Computed values

DFT-PBEsol run on InGa2N3 (space group P63mc), Al substituting for Ga (site 2 of 2), 1 in 12 finished: substitution energy E_sub = -1.65 eV
DFT-PBE run on Pb2W (0001) surface (space group P6_222, No. 180), 5.1 Å thin film finished: average DOS within approximately ±0.2 eV of the Fermi level = 1.044 states/eV per atom
GLLB-SC run on ordered Cd0.5Zn0.5S (11-20) surface (space group P3m1, No. 156), 5.9 Å thin film finished: calculated band gap Eg = 4.18 eV
DFT-PBE run on AgZr5Sb3 (space group P6_3/mcm, No. 193), Hf dopant on a Zr site (14-fold site), doped with 5% hafnium finished: average DOS within approximately ±0.4 eV of the Fermi level = 0.654 states/eV per atom
DFT-PBEsol run on HgCd5S6 (space group Cm, No. 8), neutral Cd vacancy (site 3 of 5), 24-site supercell (remark: doubtful) finished: total magnetic moment per cell = 0.289 μ_B, maximum spin magnetic moment on a single atom = 0.048 μ_B
DFT-PBE run on PbMgF4 (space group P4/mmm, No. 123) finished: CBM effective mass = 0.91 m_0
PBEsol+D3 run on SnZnSe2 (space group R3m), sheet, 1 layer finished: energy of cleavage = 0.55 J m-2
DFT (LDA) run on NiO8ICl (space group R3, No. 146), isolated sheet, 2 monolayers finished: maximum spin magnetic moment on a single atom = 1.529 μ_B
PET-OMat-S (machine-learned potential) run on TiCuNa2S4 (space group P-6m2, No. 187) finished: G_VRH = 13.76 GPa, E_VRH = 37.09 GPa, elastic stiffness constant C11 = 78.22 GPa, elastic stiffness constant C12 = 59.19 GPa, elastic stiffness constant C13 = 16.76 GPa, elastic stiffness constant C33 = 51.02 GPa
DFT (LDA) run on Au10SrRb (space group P6/mmm, No. 191) (remark: doubtful) finished: average DOS within approximately ±0.4 eV of the Fermi level = 0.317 states/eV per atom, E_mix (ref. RbAu5 and SrAu5, both P6/mmm) = 5.777 meV atom⁻¹
DFT-PBE run on Hf4SeS3Te4, isolated sheet finished: average nearest-neighbour interatomic distance = 2.678 Å, thickness d from the bottommost to the topmost atom = 3.418 Å, lattice parameter a = 7.625 Å, mean Se–neighbor distance (3 nearest neighbors) = 2.685 Å, mean S–neighbor distance (3 nearest neighbors) = 2.547 Å
MACE-MPA-0 (machine-learned potential) run on TiSSe (space group P3m1), neutral Se interstitial, 27-atom cell, from the pure elements (remark: doubtful: it includes the strain energy of another functional's geometry) finished: formation enthalpy = 2.65 eV
PET-OMAD-S (machine-learned potential) run on β-Ga2O3 (space group C2/m), (100) surface, 12.1 Å film finished: E_surf = 0.55 J m-2
DFT-PBE run on Ga6AsSb5 (space group Cm, No. 8) finished: volume per atom = 28.9 Å^3/atom
DFT-PBEsol run on ordered Mg0.5Zn0.5O (11-20) surface (space group P3m1, No. 156), 6.5 Å thin film finished: E_vac − E_CBM = 3.55 eV
PBE+D3(BJ) run on Ga4TeSe2S (space group P2/m), Cl substituting for Te, 12.5% Cl finished: lattice parameter a = 6.569 Å, lattice constant b = 3.826 Å, c-axis lattice parameter = 16.00 Å, average distance from the dopant site to its 3 nearest neighbors = 2.533 Å, volumetric strain based on volume per atom = -0.440 %
DFT-PBEsol run on MnGe (001) surface (space group P2_13, No. 198), 9.4 Å thin film (remark: doubtful) finished: average DOS within approximately ±0.2 eV of the Fermi level = 0.731 states/eV per atom
DFT-r2SCAN run on β-Sn3N4 (0001) surface, 3.5 Å thin film finished: calculated band gap Eg = 1.54 eV; vs measured: bulk Sn3N4 (γ, spinel, Fd-3m): band gap = 1.55 eV
DFT-PBEsol run on Ge2Si3C3Sn2 (space group R3m), In substituting for Ge (site 2 of 2), 25% In finished: average DOS within approximately ±0.4 eV of the Fermi level = 0.133 states/eV per atom
DFT-PBEsol run on GaInO3 (space group Cm, No. 8) finished: lattice parameter a = 12.20 Å, lattice constant b = 3.177 Å, c-axis lattice parameter = 6.423 Å, volumetric mass density = 6.458 g/cc, average nearest-neighbour interatomic distance = 1.954 Å, conventional unit-cell parameter β = 106.1 °
DFT-PBEsol run on Ga2In2Se3S (space group Fmm2, No. 42) finished: calculated band gap Eg = 0.00 eV
PW91 run on LiAlO2 (space group P41212), (001) surface, 6.3 Å film (remark: doubtful: it includes the strain energy of another functional's geometry) finished: E_surf = 1.78 J m-2
DFT-HSE06 run on SrTe, (110)-cut slab, ≈9 Å thick, Sr → Zn substitution at the outermost Sr sites finished: calculated Eg (direct) = 0.754 eV
PBE0@PBE run on Bi2Sb4Se6Te3 (space group C2/m), sheet, 1 layer finished: calculated band gap Eg = 1.78 eV
DFT-r2SCAN run on TiSiC2 (11-20) surface (space group P3m1, No. 156), 4.8 Å thin film finished: ionization energy = 4.24 eV
DFT-PBE run on PtPd2 (space group P-3m1), neutral Pd vacancy (next to 9 Pd and 3 Pt), 24-atom cell, Pd-rich finished: formation enthalpy = 1.02 eV
DFT-r2SCAN run on ordered Ge0.5Si0.5O2 (010) surface (space group Cmmm, No. 65), 6.1 Å thin film finished: calculated band gap Eg = 3.34 eV
mBJ run on ScGe2NbO8 (space group I-4m2, No. 119) finished: hole effective mass mh* harmonically averaged over directions = 3.238 m_0
PET-MAD-S 1.6 (machine-learned potential) run on β-Ag2Te (space group P2_1/c, No. 14) finished: volume per atom = 23.1 Å^3/atom; vs measured: volume = 22.56 Å³/atom (297 K, diffraction)
MEAM (force field) run on bcc Fe (space group Im-3m), (111) surface, 5.7 Å film finished: E_surf = 2.53 J m-2; vs measured: Fe (Im-3m): mean surface energy = 2.475 J/m² (extrapolated to 0 K, from the liquid's surface tension)
DFT-PBEsol run on PtTe (11-20) surface (space group R-3m, No. 166), 4.0 Å thin film finished: average DOS within approximately ±0.2 eV of the Fermi level = 0.670 states/eV per atom
DFT-PBEsol run on ScThAs2 (space group P4/mmm, No. 123) (remark: doubtful) finished: average DOS within approximately ±0.4 eV of the Fermi level = 0.468 states/eV per atom